formula; symmetry; system; functional; remark; result; lab value
tetragonal antimony oxybromide; P4/nmm; -; SevenNet-0+D3(BJ) (machine-learned potential); -; volume 19.9 Å³/atom; -
Sc4Al2CN; P-3m1; -; PET-MAD-S 1.6 (machine-learned potential); without LO-TO splitting; highest zone-center phonon 569 cm-1; -
tetragonal YTi2N3; I4/mmm; under 6 GPa; DFT (PBEsol); -; density of states within about 0.2 eV of the Fermi level 0.385 states/eV per atom; -
MgZnSn2Se3Te; Cm; -; DFT (PBEsol); -; formation energy -0.54 eV/atom; -
FeMn3Al4; P4/mmm; -; DFT (PBEsol); doubtful: it relaxed to a cell whose proportions differ from the given one's by over 8%; theoretical band gap 0.00 eV; -
monoclinic Ge5Si3; Cm; -1% isotropic strain within the (010) plane; DFT (PBEsol); -; volume 21.3 Å³/atom; -
monoclinic Mg2Cd3Se2S3; Cm; -; SCAN+rVV10; doubtful: it includes the strain energy of another functional's geometry; formation energy -1.07 eV/atom; -
rhombohedral MgLa2TiO6; R-3; -; DFT (PBEsol); -; static dielectric constant 55.5; La(Mg0.5Ti0.5)O3 (alloy, P21/c): static permittivity 29 (ceramic, at microwave frequency)
monoclinic Cd6SeS3Te2; C2; -; HSE06 hybrid DFT; -; lowest optical phonon at the zone centre (negative if imaginary) 39.79 cm⁻¹; -
orthorhombic Zr2RuSi2; Immm; -0.5% axial strain in the [001] direction; DFT (PBEsol); -; "density of states within about 0.2 eV of the Fermi level 0.569 states/eV per atom; energy relative to the unstrained cell 0.366 meV/atom; uniaxial stress, positive in tension -1.430 GPa"; -
rhombohedral calcium titanate; R-3; -; r2SCAN meta-GGA; -; "density 3.732 g/cm³; mean distance to the nearest neighbour 1.960 Å; lattice constant a 5.285 Å; lattice constant c 15.01 Å; mean distance from the Ti site to its 6 nearest neighbours 1.990 Å"; CaTiO3 (orthorhombic phase II, Pnma): density 4.1 g/cm³ (298 K)
tetragonal lanthanum vanadate; I4_1/amd; under 3 GPa; CHGNet 0.3.0 (machine-learned potential); -; volume 15.1 Å³/atom; LaVO4 (P21/c) at ambient pressure: volume 13.91 Å³/atom (diffraction)
trigonal Ca3Ag2Zn2P4; P-3m1; -; PET-OMat-S (machine-learned potential); -; volume 20.6 Å³/atom; -
hexagonal CoPt5; P-62m; -; SevenNet-0 (machine-learned potential); -; "elastic constant C44 35.82 GPa; Poisson's ratio (Hill average) 0.414; longitudinal speed of sound in a polycrystal 3.888 km/s; transverse speed of sound in a polycrystal 1.487 km/s; elastic Debye temperature 203.2 K"; -
monoclinic SrBa2Br5Cl; Cm; -; MS1; doubtful; hole mass (harmonic mean over directions) 1.018 m_e; -
PbHgS2; Pmc21; -; DFT-LDA; doubtful: it includes the strain energy of another functional's geometry; formation energy -0.29 eV/atom; -
rutile ruthenium dioxide; -; +3% isotropic strain within the (110) plane; HSE06 hybrid DFT; -; volume 10.7 Å³/atom; unstrained RuO2 (P42/mnm): volume 10.45 Å³/atom (diffraction)
rhombohedral CaPdAuZn; R3m; -; PET-MAD-S 1.6 (machine-learned potential); -; bulk modulus 60 GPa; -
cubic ZrZnCuIn; F-43m; -; HSE03; -; "density of states within about 0.2 eV of the Fermi level 0.322 states/eV per atom; mean Fermi velocity 5.478 10⁵ m/s; shear modulus (Hill average) 38.51 GPa; Young's modulus (Hill average) 103.0 GPa; elastic constant C11 139.9 GPa; elastic constant C12 88.59 GPa"; -
orthorhombic Al3NPAs; Imm2; +0.5% axial strain in the [010] direction; PET-OMat-S (machine-learned potential); -; volume 17.5 Å³/atom; -
monoclinic TaPt5; C2/m; +3% equibiaxial strain in (001), other strain components zero; DFT-LDA; -; density of states within about 0.2 eV of the Fermi level 0.737 states/eV per atom; -
cubic WRhNi4; F-43m; -; mBEEF; -; volume 11.4 Å³/atom; -
monoclinic Cd2HgZnTe4; Pm; -; r2SCAN meta-GGA; -; "hole mass (harmonic mean over directions) 0.183 m_e; highest zone-centre vibration of the computed cell 167.9 cm⁻¹; energy of mixing from Cd3ZnTe4 and Hg3ZnTe4 in the Pm structure 1.957 meV/atom"; -
trigonal cesium zirconium chloride; P-3m1; +1.5% axial strain in the [1-100] direction; DFT (PBEsol); -; volume 30.4 Å³/atom; unstrained Cs2ZrCl6 (Fm-3m): volume 31.50 Å³/atom (diffraction)